With r²SCAN, we obtain for Sc5MgRu6 [Immm, no. 71] an absorption of a small sphere in water (400 to 700 nm) of 20 μm²/μm³ and an absorption of a small sphere in water (700 to 1350 nm) of 4.5 μm²/μm³. Measurements on C6H13O3P (P21/m) find a volume of 8.77 Å³/atom (203 K, diffraction). With r²SCAN+rVV10, we obtain for C6H13O3P [P21/m, no. 11] a volume of 8.2 Å³ per atom. Calculations on Ca2NbVO6 [P-1] with r²SCAN+U shifted to the HSE06 gap yield a calculated onset above band gap of 0.97 eV, an onset of direct absorption at 10 per μm of 3.67 eV, a direct absorption at 589 nm of 0.00 per μm and an efficiency of an ideal solar cell 0.5 μm thick by direct absorption of 7.9 %. With HSE06, we obtain for Li6Cr2O7 [P-1, no. 2] a sizes of the largest moments within atomic spheres (Cr) of 1.62 μB. Calculations on ScZrSe3 [C2/m, no. 12] with r²SCAN yield a nearest neighbours (Zr–Se) of 2.67 Å and a nearest neighbours (Sc–Se) of 2.68 Å. Calculations on LaHfCu10 [Pmmm, no. 47] with r²SCAN yield a mean Bader basin volume (La) of 20.8 Å³, a mean Bader basin volume (Hf) of 15.2 Å³ and a mean Bader basin volume (Cu) of 13.8 Å³. Calculations on Ba4Mg3Al [P4/mmm, no. 123] with r²SCAN yield a mean Bader basin volume (Ba) of 35.0 Å³, a mean Bader basin volume (Mg) of 45.6 Å³ and a mean Bader basin volume (Al) of 45.1 Å³. Calculations on Ag4Hg3Sn2Se9 [P1] with HSE06 yield a calculated band gap of 1.00 eV. With r²SCAN+U, we obtain for ZnCrTi(PO4)3 [R3c, no. 161] an electron mass (in the ab plane) of 36 m_e and an electron mass (along c) of 23 m_e. With r²SCAN, we obtain for Cr6C2N [P-31m, no. 162] (remark: metallic, and in good metals electrons carry most of the heat) a bulk over shear modulus of 1.25, a longitudinal sound speed of 7.32 km/s, a transverse sound speed of 4.55 km/s, a mean sound speed of 5.02 km/s, a Debye temperature of 687 K and a minimum lattice thermal conductivity of 1.9 W/(m K). With HSE06, we obtain for neodymium gallium garnet (Nd3Ga5O12) (remark: 4f levels left out) a calculated least direct gap of 4.97 eV. With r²SCAN, we obtain for Ba2In3Ge2 [C2/m, no. 12] a field gradient Vzz (Ba) of 4.42 ×10²¹ V/m², a field gradient's asymmetry (Ba) of 0.80, a quadrupole coupling size (Ba) of 25.2 MHz, a highest NQR line (Ba) of 13.9 MHz, a field gradient Vzz (Ge) of 5.93 ×10²¹ V/m² and a field gradient's asymmetry (Ge) of 0.59. With r²SCAN, we obtain for LaRhZn11 [C2/m, no. 12] a mean Bader charge (La) of 1.41 e, a mean Bader charge (Rh) of -0.89 e and a mean Bader charge (Zn) of -0.05 e. With HSE06, we obtain for Cu2MoBr6 [C2/m, no. 12] a calculated band gap of 0.19 eV. Calculations on C13H19NO7 [P21, no. 4] with r²SCAN+rVV10 shifted to the HSE06 gap yield an onset of direct absorption at 1 per μm of 4.65 eV, a calculated onset above band gap of 0.00 eV, an onset of direct absorption at 10 per μm of 4.90 eV, a direct absorption at 589 nm of 0.00 per μm and an efficiency of an ideal solar cell 0.5 μm thick by direct absorption of 0.0 %. With r²SCAN+rVV10, we obtain for C8H14N6S2Zn [P-1] a mean Bader basin volume (Zn) of 11.4 Å³, a mean Bader basin volume (C) of 8.3 Å³, a mean Bader basin volume (N) of 13.3 Å³, a mean Bader basin volume (H) of 6.2 Å³ and a mean Bader basin volume (S) of 27.8 Å³.